DFT results

formula  symmetry  system  theory  remark  result  experiment
WPO4F  C2/c, #15  -1% biaxial strain parallel to (001)  PET-OMat-S (machine-learned potential)  -  volume 14.2 Å³ per atom  -
litharge (PbO)  -  +2.25% [100]/[001] shear strain  SG4  -  mean electron effective mass 0.32 electron masses  -
CaOF  C2/m, #12  -  PBEsol+D3  -  mean electron effective mass 1.32 electron masses  -
CdSc2Zr  P4/mmm  -  DFT (r2SCAN)  -  density 5.315 g/cm³; mean distance to the nearest neighbour 3.119 Å; lattice constant a 3.297 Å; lattice constant c 8.434 Å; mean distance from the Cd site to its 12 nearest neighbours 3.162 Å  -
NbMoTi4Si2C8  Pm, #6  -  mBEEF  doubtful: it includes the strain energy of another functional's geometry  formation energy -0.07 eV per atom  -
TiFe3  Pm-3m, #221  -  MACE-MPA-0 (machine-learned potential)  without LO-TO splitting  highest zone-center phonon frequency 278 cm⁻¹  -
ε-Co3N  -  +0.8% biaxial strain parallel to (10-10)  PBEsol+DMFT  -  largest lasting moment of a d shell in the paramagnet 0.526 μB; largest instantaneous moment of a d shell 1.558 μB; mass enhancement of the quasiparticles 2.060  -
Rb3ReH6  Fm-3m, #225  -  PET-OMat-S (machine-learned potential)  -  shear modulus (Hill average) 10.98 GPa; Young's modulus (Hill average) 28.49 GPa; elastic constant C11 44.75 GPa; elastic constant C12 12.72 GPa; elastic constant C44 8.49 GPa; Poisson's ratio (Hill average) 0.297  -
V7Mo2  C2/m, #12  under 2 GPa pressure  DFT (r2SCAN)  -  volume 13.7 Å³ per atom  -
ScTi4Ga5  P4/mmm, #123  -  PET-OMat-S (machine-learned potential)  -  formation energy -0.48 eV per atom  -
D03 Fe3Al  -  -1% biaxial strain parallel to (111)  DFT (LDA)  doubtful  magnetocrystalline anisotropy (positive for an easy axis) -0.006 meV/atom; magnetocrystalline anisotropy per volume (positive for an easy axis) -0.092 MJ/m³; orbital moment of the most magnetic element 0.017 μB; energy relative to the unstrained cell 3.303 meV/atom; mean in-plane stress, positive in tension -5.521 GPa  unstrained Fe3Al (D03, Fm-3m): magnetic anisotropy constant = -0.019 MJ/m³ (80 K, ordered)
Hf3Si3N8  R3, #146  +3% biaxial strain parallel to (0001)  MS2  -  volume 12.0 Å³ per atom  -
BaNi3Si  P4/nmm  -  DFT (PBEsol)  without LO-TO splitting  highest zone-center phonon frequency 355 cm⁻¹  -
IrBO3  R-3c, #167  -  DFT (LDA)  -  volume 8.9 Å³ per atom  -
Ge5S2SeTe2  R-3m  -  PET-MAD-S 1.6 (machine-learned potential)  without LO-TO splitting  highest zone-center phonon frequency 229 cm⁻¹  -
TiRu7  Fm-3m, #225  -  GFN1-xTB (tight binding)  -  volume 14.2 Å³ per atom  -
C16H4Cl4N4  P-1  at 6 GPa  r²SCAN+D3(BJ)-ATM  -  volume 10.1 Å³ per atom  C16H4Cl4N4 (P-1) at ambient pressure: volume = 12.89 Å³/atom (296 K, diffraction)
MgLa2Zn3Al4  P-4m2  -  DFT (PBEsol)  -  bulk modulus 72 GPa  -
NpAsTe  P4/nmm, #129  +3% uniaxial deformation along [001]  BEEF-vdW  -  volume 26.5 Å³ per atom  -
TiRu3Al5  Imm2  at 7.5 GPa  PET-OMat-S (machine-learned potential)  -  volume 16.1 Å³ per atom  -
MnCo2Si  Fm-3m  on the lattice of MnRh2Si  DFT (PBEsol)  -  density of states within about 0.2 eV of the Fermi level 0.395 states/eV per atom; mean Fermi velocity 4.300 10⁵ m/s; spin polarisation near the Fermi level 85.02 %; shear modulus (Hill average) 60.10 GPa; Young's modulus (Hill average) 146.7 GPa; elastic constant C11 149.2 GPa  -
Na2MgCl2Br2  Cmmm, #65  -  WC  -  calculated band gap 4.58 eV  -
Ba3La6CoNi2  P-31m, #162  -  DFT (r2SCAN)  -  density 5.198 g/cm³; mean distance to the nearest neighbour 3.136 Å; lattice constant a 7.252 Å; lattice constant c 9.972 Å; mean distance from the Ni site to its 6 nearest neighbours 2.843 Å  -
Cu2ZnGa2S5  Cm, #8  +2.4% biaxial strain parallel to (010)  SevenNet-l3i5 (machine-learned potential)  -  volume 19.9 Å³ per atom  -
LaBiO4  C2/c, #15  -1% uniaxial deformation along [010]  hybrid DFT (HSE06)  -  longest distance from Bi to its first shell of neighbours 2.325 Å; mean transverse strain 0.260 %  -
Be2BO3H  R-3c, #167  +1.5% biaxial strain parallel to (0001)  r²SCAN+rVV10  -  volume 9.6 Å³ per atom  -
La2SnBr2  R-3m, #166  -  HSE06+D3  -  density 5.099 g/cm³; mean distance to the nearest neighbour 3.128 Å; lattice constant a 4.547 Å; lattice constant c 30.36 Å; mean distance from the Br site to its 3 nearest neighbours 3.110 Å  -
rock-salt YN  Fm-3m  +2% uniaxial strain along [001], other dimensions held  DFT (PBEsol)  doubtful: the gap is so narrow that the bands may be crossed or inverted  calculated band gap 0.06 eV  unstrained YN (Fm-3m): band gap = 1.5 eV
Sr3PtAl2InSi2  Amm2, #38  -  PET-OMAD-S (machine-learned potential)  -  bulk modulus 63 GPa  -
Nb3Co4Ge2Si2  Immm, #71  -  DFT (r2SCAN)  -  formation energy -0.48 eV per atom  -
Pd2Ni2GeTa  P4mm  -  DFT (PBEsol)  -  formation energy -0.23 eV per atom  -
Al6P2AsSb3  P3m1, #156  -  r²SCAN+D3(BJ)  -  calculated smallest direct gap 0.638 eV  -